Experimentally, Be (P63/mmc) has a bulk modulus of 116 GPa. When Be in P63/mmc is calculated with DFT-PBEsol, the bulk modulus is 124 GPa.

In experiments on unstrained AlAs (F-43m), the volume is 22.67 Å³/atom (diffraction). When zinc-blende AlAs in F-43m (+1% uniaxial strain along [001]) is calculated with PBE+D3(BJ), the volume is 23 Å³/atom.

When YZn (Pm-3m) is measured, the C11 is 94 GPa, the C12 is 46.5 GPa (single crystal, single-crystal measurement) and the C44 is 47.3 GPa (single crystal, single-crystal measurement). We ran DFT-PBE on B2 YZn in Pm-3m and found that its shear modulus (Hill average) is 33.72 GPa, its Young's modulus (Hill average) is 85.62 GPa, its elastic constant C11 is 91.92 GPa, its elastic constant C12 is 46.93 GPa, its elastic constant C44 is 44.23 GPa and its Poisson's ratio (Hill average) is 0.270.

When TaWCSi in P3m1, #156 is calculated with WC, the volume is 13 Å³/atom.

As measured, unstrained Ti (P63/mmc) has a = 2.95, c = 4.72 Å. As measured, unstrained Ti (α, P63/mmc) has a density of 4.506 g/cm³. When α-Ti in P63/mmc (+3% biaxial strain in the (0001) plane) is calculated with DFT-PBEsol, the lattice constant a is 2.988 Å, the lattice constant c is 4.479 Å, the density is 4.590 g/cm³, the mean distance to the nearest neighbour is 2.827 Å, the shortest distance from Ti to its first shell of neighbours is 2.827 Å and the longest distance from Ti to its first shell of neighbours is 2.988 Å.

When ordered Mg₀.₅Hg₀.₅S in P-4m2, #115 is calculated with PET-OMAD-S (machine-learned potential), the bulk modulus is 57 GPa.

When In₂ScYN₄ in P4mm, #99 is calculated with PET-OMat-S (machine-learned potential), the formation energy is -0.8 eV/atom.

When TiSiC2 in P-4m2 (-2.4% biaxial strain in the (110) plane, other dimensions held) is calculated with DFT (LDA), the computed smallest direct gap is 0.285 eV.